Computed values

Compound; Symmetry; System; Method; Remark; Result; lab value
Hg4Mg2Se5S; Cm, monoclinic; -; PET-OMAD-S (machine-learned potential); -; bulk modulus B 50 GPa; -
In5GaSb6; P-4m2; -; AM05; doubtful: it includes the strain energy of another functional's geometry; ΔE_f -0.09 eV atom⁻¹; -
Ti2SiSn; I-4m2; -; optPBE-vdW; -; ΔE_f -0.30 eV atom⁻¹; -
AlLa3O; Pm-3m, cubic; -; r2SCAN; -; "a-axis length 5.039 Å; mass per unit volume 5.967 g/cc; nearest-neighbor distance averaged over all atoms 2.728 Å"; a = 5.032 Å (X-ray powder diffraction)
CsRbGeCl4; I4mm; -; LDA; -; volume per atom 30.0 A^3/atom; -
GaSb3Se3Te3; Pm, monoclinic; -; r2SCAN+rVV10; -; volume per atom 28.8 A^3/atom; -
Pt5CdAs; P4/mmm, tetragonal; on the lattice of CdPt5P; HSE06; -; DOS within ~0.2 eV of E_F 0.340 states/eV per atom; -
W2Nb3; I4/mmm, tetragonal; -; PBEsol; without LO-TO splitting; ω_max(Γ) 249 1/cm; -
ZnMoNb2; P4/mmm, tetragonal; -2.25% uniaxial strain along [110]; HSE06; -; "DOS within ~0.2 eV of E_F 0.303 states/eV per atom; elastic strain energy 5.903 meV per atom; σ_uniaxial (tensile > 0) -5.293 GPa"; -
ceria (ceric oxide); -; +1.5% biaxial strain in the (111) plane, other dimensions held; r2SCAN; -; "elastic strain energy 6.467 meV per atom; average in-plane stress (tensile positive) 5.782 GPa"; -
SnPb3SSe3; Cm, monoclinic; -; r2SCAN; without LO-TO splitting; ω_max(Γ) 184 1/cm; -
AgAuCu2Cs4; Pmm2, orthorhombic; -; PBEsol; -; volume per atom 38.3 A^3/atom; -
AlCuLa; P-62m, hexagonal; -; vdW-DF-cx; -; DOS within ~0.2 eV of E_F 0.664 states/eV per atom; -
TiNbWAl; P4mm; at 2.5 GPa; revTPSS; -; "DOS within ~0.2 eV of E_F 0.560 states/eV per atom; Fermi velocity averaged over the Fermi surface 2.823 10⁵ m/s"; -
GeCu2O4; C2/c, monoclinic; -; LDA; -; magnetization M 0.00 μ_B/atom; -
RuBr3; C2/m; -; r2SCAN+SOC; -; magnetization M 0.25 μ_B/atom; -